DFT results

DFT-PBE predicts that cubic GeS [F4̄3m] (at 2 GPa) has a density of states within about 0.2 eV of the Fermi level of 0.224 states/eV per atom and a mean Fermi velocity of 3.955 10⁵ m/s.
MACE-MPA-0 (machine-learned potential) predicts that monoclinic ScInTe₂Se [P2/m] has a volume of 27.6 Å³/atom.
PET-OMat-S (machine-learned potential) predicts that rhombohedral lithium tantalum osmium oxide (Li₂TaOsO₆) [R3] (+2.4% biaxial strain in the (0001) plane, other dimensions held) has an energy relative to the unstrained cell of 10.74 meV/atom and a mean in-plane stress, positive in tension of 6.428 GPa.
DFT-PBE gives orthorhombic indium gold oxide (InAu₃O₂) [Pmma] a shear modulus (Hill average) of 4.76 GPa and a Young's modulus (Hill average) of 13.86 GPa.
DFT-PBEsol predicts that monoclinic Cd₂SSe [Pm] (-1% uniaxial strain along [100]) has an electron effective mass of 0.08 m_e.
DFT-PBE gives an isolated sheet of GaSbSTe₂ a mean distance to the nearest neighbour of 2.798 Å, a height between the outermost atoms of 6.922 Å, a lattice constant a of 3.993 Å and a mean distance from the Ga site to its 3 nearest neighbours of 2.510 Å.
Experimentally, unstrained HgTe (F-43m) has a bulk modulus of 42.3 GPa. DFT-PBEsol predicts that wurtzite HgTe (on the lattice of CdTe) has a bulk modulus of 46 GPa.
PBEsol+D3 predicts that InAlSb2 [Pmm2] has a density of states within about 0.2 eV of the Fermi level of 0.424 states/eV per atom and a mean Fermi velocity of 9.543 10⁵ m/s.
DFT (LDA) predicts that orthorhombic Ge₂SSe [Pmn2₁] has a hole mass (harmonic mean over directions) of 0.365 m_e, a shear modulus (Hill average) of 30.86 GPa, a Young's modulus (Hill average) of 76.17 GPa and a Poisson's ratio (Hill average) of 0.234.
DFT-r2SCAN predicts that monoclinic tantalum molybdenum vanadium carbide (Ta₂MoVC₄) [C2/m] (+2% biaxial strain in the (001) plane) has a lattice constant a of 10.38 Å, a lattice constant b of 3.164 Å, a lattice constant c of 5.325 Å, a density of 10.75 g/cm³, a mean distance to the nearest neighbour of 2.162 Å and a shortest distance from C to its first shell of neighbours of 2.143 Å.
In experiments on Ge (Fd-3m), the volume is 22.64 Å³/atom (298 K, diffraction). SCAN predicts that diamond-cubic Ge has a volume of 22.8 Å³/atom.
optB88-vdW predicts that ZrPtS4 [C2/m] (+0.8% uniaxial strain along [001]) has an electron effective mass of 0.38 m_e.
DFT-PBEsol gives trigonal Al₃As₂Sb [P3m1] a bulk modulus of 64 GPa.
Measurements on unstrained RbNiCl3 (hexagonal, P63/mmc) find an ordered moment of 1.5 μB (for Ni, 4.2 K). DFT-PBEsol gives hexagonal perovskite RbNiCl₃ (-1% uniaxial strain along [0001]) a largest spin moment on one atom of 1.420 μB.
Measurements on unstrained CrMnO4 (Cmcm) find a volume of 12.84 Å³/atom (298 K, diffraction). MACE-MPA-0 (machine-learned potential) gives orthorhombic chromium manganese oxide (CrMnO₄) [Cmmm] (+2.4% uniaxial strain along [001]) a volume of 10.0 Å³/atom.
MACE-MPA-0 (machine-learned potential) predicts that tetragonal Li₂PbSb₂O₇ [I4/mmm] has a bulk modulus of 109 GPa.